{"compound": "ordered GeS0.5Se0.5", "space_group": "Pmc21", "system": "two-dimensional (2D) nanosheet, 1 layer thick", "method": "HSE06@PBE", "computed minimum direct band gap [eV]": 1.802, "expt.": "bulk GeS0.5Se0.5 (alloy, Pnma): smallest direct gap = 1.38 eV (polarised absorption and photoreflectance)"}
{"compound": "Li2AgCl3(010) surface", "space_group": "Immm", "system": "5.2-Å-thick slab", "method": "HSE06 hybrid DFT", "computed minimum direct band gap [eV]": 4.771}
{"compound": "AlAs", "system": "thin (10-10)-oriented layer, approximately 14 Å thick, with N on the outermost As sites", "method": "PBEsol+D3", "computed minimum direct band gap [eV]": 0.909}
{"compound": "ordered MgTe0.25Se0.75", "space_group": "R3m", "method": "HSE06 hybrid DFT", "computed minimum direct band gap [eV]": 2.371}
{"compound": "α-PbO2-type GeO2", "method": "PBE+D3(BJ)", "computed minimum direct band gap [eV]": 1.825, "expt.": "GeO2 (rutile, P42/mnm): band gap = 4.68 eV (10 K, optical absorption)"}
{"compound": "2H-WTe2", "system": "two-dimensional (2D) nanosheet, 2 layers thick", "method": "HSE06@PBE", "computed minimum direct band gap [eV]": 1.589}
{"compound": "ordered Zr0.5Ti0.5O2(100) surface", "space_group": "Pmn21", "system": "5.8-Å-thick slab", "method": "HSE06+D3(BJ)", "computed minimum direct band gap [eV]": 5.803, "expt.": "bulk Zr0.5Ti0.5O2 (alloy, Pbcn): band gap = 3.65 eV (diffuse reflectance at room temperature)"}
{"compound": "ordered Sn0.5Ge0.5(10-10) surface", "space_group": "P63mc", "system": "11.2-Å-thick slab passivated with hydrogen", "method": "r2SCAN+D3(BJ)", "computed minimum direct band gap [eV]": 0.722}
{"compound": "rock-salt CdS", "space_group": "Fm-3m", "system": "(110) surface, 9.5 Å film", "method": "HSE06 hybrid DFT", "computed minimum direct band gap [eV]": 0.585, "expt.": "bulk CdS (P63mc): band gap = 2.42 eV (bulk)"}
{"compound": "α-cristobalite SiO2(001) surface", "space_group": "P41212", "system": "15.8-Å-thick slab", "method": "PBE+D3(BJ)", "computed minimum direct band gap [eV]": 4.035, "expt.": "bulk SiO2 (P42/mnm): optical gap = 8.75 eV (single crystal, 290 K, optical absorption threshold)"}
{"compound": "Pb2SnS3", "space_group": "P21/m", "method": "HSE06@PBE", "computed minimum direct band gap [eV]": 0.551}
{"compound": "BN", "space_group": "Fmm2", "system": "two-dimensional (2D) nanosheet, 2 layers thick", "method": "r2SCAN meta-GGA", "computed minimum direct band gap [eV]": 5.023, "expt.": "BN (hexagonal (h-BN), P63/mmc): smallest direct gap = 6.45 eV (film, doped, 300 K, photocurrent excitation spectroscopy)"}
{"compound": "B2NP", "space_group": "P3m1", "system": "(11-20) surface, 10.1 Å film", "method": "HSE06 hybrid DFT", "computed minimum direct band gap [eV]": 1.571}
{"compound": "SnSb2Se2Te2", "space_group": "R3m", "system": "two-dimensional (2D) nanosheet, 2 layers thick", "method": "HSE06 hybrid DFT", "remark": "doubtful: the step to a band edge, which was taken from another method's bands, may not hold here", "computed minimum direct band gap [eV]": 0.272}
{"compound": "orthorhombic ZnGeN2(100) surface", "system": "8.3-Å-thick slab", "method": "revPBE", "computed minimum direct band gap [eV]": 1.197, "expt.": "ZnGeN2 (Pna21): band gap = 3.4 eV (vapor-liquid-solid grown, photoluminescence)"}
{"compound": "Pb4C3Ge(11-20) surface", "space_group": "P3m1", "system": "9.8-Å-thick slab", "method": "DFT (PBE)", "remark": "doubtful: the gap is so narrow that the bands may be crossed or inverted", "computed minimum direct band gap [eV]": 0.123}
{"compound": "WSSe", "space_group": "P3m1", "method": "DFT-LDA", "computed minimum direct band gap [eV]": 1.213, "expt.": "WSSe (alloy, P63/mmc): optical gap = 1.77 eV (1 layer, micro-photoluminescence peak)"}
{"compound": "ordered Mg0.5Hg0.5Se0.5Te0.5(11-20) surface", "space_group": "R3m", "system": "4.4-Å-thick slab", "method": "r2SCAN meta-GGA", "computed minimum direct band gap [eV]": 2.438}
{"compound": "GeSi2N4(010) surface", "space_group": "P21/m", "system": "7.4-Å-thick slab", "method": "DFT (PBE)", "computed minimum direct band gap [eV]": 1.097}
{"compound": "ZrSiO4", "space_group": "F-43m", "system": "(110) surface, 11.7 Å film", "method": "HSE06@PBE", "computed minimum direct band gap [eV]": 2.976}
{"compound": "W2MoS3Se3", "space_group": "Cm", "method": "r2SCAN+D3(BJ)", "computed minimum direct band gap [eV]": 1.661}
{"compound": "rock-salt RbCl(001) surface", "space_group": "Fm-3m", "system": "13.1-Å-thick slab", "method": "r2SCAN+D3(BJ)", "computed minimum direct band gap [eV]": 5.557, "expt.": "bulk RbCl (rock salt, Fm-3m): band gap = 8.5 eV (mostly low-temperature values)"}
{"compound": "B2AsSb", "space_group": "P3m1", "method": "HSEsol", "computed minimum direct band gap [eV]": 1.722}
{"compound": "4H-ZnS(11-20) surface", "system": "9.5-Å-thick slab", "method": "DFT (PBEsol)", "computed minimum direct band gap [eV]": 2.549, "expt.": "bulk ZnS (4H, P63mc): band gap = 3.85 eV"}